Calculated properties

| Compound | Symmetry | Case | Method | Computed E_gap [eV] | lab value |
|---|---|---|---|---|---|
| ScGe2SbTe5 | P3m1, no. 156 | - | PBE0 | 1.26 | - |
| InGaAl2N4 | P3m1, no. 156 | - | HSE | 2.31 | - |
| MgCdSnGeO6 | R3, no. 146 | +3% equibiaxial strain in (0001), other strain components zero | GLLB-SC | 2.96 | - |
| CdInAlO4 | R3m, no. 160 | - | r²SCAN | 1.53 | - |
| Mg3ZnO4 | P3m1, no. 156 | - | HSE | 3.74 | - |
| Mg2GeSiO6 | Cc, no. 9 | +1.5% [100]/[010] shear strain | PBE+D3(BJ) | 3.58 | - |
| HfSn3S8 | P2/m, no. 10 | +1% (001) biaxial strain | DFT-LDA | 0.00 | - |
| CuPt-ordered In2AsSb | R3m, no. 160 | +1.6% (11-20) biaxial strain | LAK | 0.00 | InAs0.50Sb0.50 (alloy, zinc blende, F-43m): band gap = 0.11 eV (film, 5 K, magneto-infrared transmission) |
| LiTiO2 | R3m, no. 160 | - | GGA-PBE | 0.00 | - |
| Cs2PbO3 | Cmc21, no. 36 | uniaxial [001] strain of +2% | optB86b-vdW | 1.35 | - |
| cubic perovskite PbSnO3 | - | - | GW (G0W0@PBEsol) | 2.80 | PbSnO3 (Fd-3m): band gap = 2.8 eV (powder, UV-vis diffuse reflectance) |
| Al3BN4 | P3m1, no. 156 | - | HSE06@PBE | 5.91 | - |
| SnSi4CGe4 | Cm | - | GGA-PBEsol | 0.00 | - |
| SiGe | Pmm2, no. 25 | +3% equibiaxial strain in (001), other strain components zero | B3LYP | 1.45 | Si0.5Ge0.5 (alloy, amorphous): optical gap = 1.43 eV (film, hydrogenated a-Si,Ge:H, about 50 at.% Ge, magnetron sputtered, Tauc plot) |
| Ag4V2O7 | P-3m1 | - | HSE | 2.07 | - |
| Pt3Te2 | - | 2D sheet, biaxially strained in plane by -1% | GGA-PBE | 0.00 | - |